First-principles data

Ac2KCsCl8 in #74 by PBEsol => cell volume per atom 31.8 Å^3/atom
Mo2P3 in #38 by r2SCAN+D3(BJ)-ATM => cell volume per atom 15.4 Å^3/atom
Bi2SrO4 in #12 by r2SCAN+D3(BJ) => cell volume per atom 17.9 Å^3/atom
CaMnIrGe2 in I-4m2 by PET-OMat-S (machine-learned potential) => cell volume per atom 18.0 Å^3/atom
TaCsAsPO8 in #8 by SevenNet-l3i5 (machine-learned potential) => cell volume per atom 18.3 Å^3/atom
LiAg2PO4 in #82 by r2SCAN => cell volume per atom 12.2 Å^3/atom
Ir6WMn in #187 by HSEsol (remark: not the ground state) => cell volume per atom 13.9 Å^3/atom
BiMgSr2P in #36 by r2SCAN => cell volume per atom 31.3 Å^3/atom
SnAlCuSc in #47 by r2SCAN => cell volume per atom 17.8 Å^3/atom
AlCoVTi in #216 by r2SCAN+rVV10 => cell volume per atom 13.5 Å^3/atom
Ba8Sr3CaN4Bi4 in #139 by r2SCAN => cell volume per atom 32.0 Å^3/atom
ZnCN2 in #166 by r2SCAN => cell volume per atom 10.6 Å^3/atom [observed: ZnCN2 (I-42d): volume 13.16 Å³/atom (293 K, diffraction)]